Ge2Sb2Se5 in #164, ultrathin sheet, 2 layers thick by HSE06@PBE -> electron affinity 4.6 eV
NiCuSb2 in #164, (11-20) slab, 8.1 Å thick layer by DFT (LDA) (remark: doubtful: it includes the strain energy of another functional's geometry) -> surface energy 1.0 J/m²
BiSbSe3 in #160, ultrathin sheet, 2 layers thick by HSEsol -> computed band gap 0.8 eV
ordered CdSe0.5Te0.5 in #115, P_Te, 1 in every 8 substituted by DFT (LDA) -> lattice constant a 4.353 Å, lattice constant c 6.132 Å, mean distance from the doped site to its 4 nearest neighbours 2.452 Å, change in volume per atom -2.160 %
rock-salt CaTe in #225, (110) slab, 4.5 Å thick layer by LAK -> electron affinity 2.5 eV; vs expt.: CaTe (Fm-3m): electron affinity 3.53 eV (temperature dependence of conductivity and thermionic emission)
AlN, (10-10) film, about 8 Å thick, with Sc for the outermost Al by DFT-PBE -> ionization energy 3.6 eV
Ga3Se2S in Cm by PBE+D3(BJ) -> lattice constant a 19.03 Å, lattice constant b 3.725 Å, lattice constant c 9.007 Å, density 4.669 g/cm³, mean distance to the nearest neighbour 2.416 Å, β of the conventional cell 117.2 °
rock-salt YSb in #225, (001) slab, 15.3 Å thick layer by DFT-PBEsol -> work function 4.2 eV
fcc Ni, (001) slab, 3.5 Å thick layer by DFT-PBE -> density of states within about 0.2 eV of the Fermi level 1.678 states/eV per atom, spin polarisation near the Fermi level -78.74 %, largest spin moment on one atom 0.768 μB
PtNiGe2 in #14, (010) slab, 5.9 Å thick layer by DFT-PBE (remark: doubtful: it includes the strain energy of another functional's geometry) -> surface energy 0.9 J/m²
W2MoS4Se2 in #8 by PBE+D3(BJ) -> volume 18 Å³ per atom
WSiGe in #59, (010) slab, 8.1 Å thick layer by DFT-PBEsol -> computed band gap 0.0 eV
β-FeB by BLYP (remark: doubtful: it includes the strain energy of another functional's geometry) -> formation energy -0.2 eV per atom; vs expt.: formation enthalpy -70 kJ/mol (approximate value)
Nb2Cr2CN in #99, (110) slab, 8.6 Å thick layer by DFT-PBEsol (remark: doubtful) -> mean distance to the nearest neighbour 2.016 Å, distance between the film's outermost nuclei 6.846 Å, shortest distance between two atoms 1.935 Å
CoAuSi2 in #31, (010) slab, 5.5 Å thick layer by DFT-PBEsol -> computed band gap 0.0 eV
TaV4 in #12 by DFT-PBEsol (remark: doubtful: it includes the strain energy of another functional's geometry) -> formation energy 0.1 eV per atom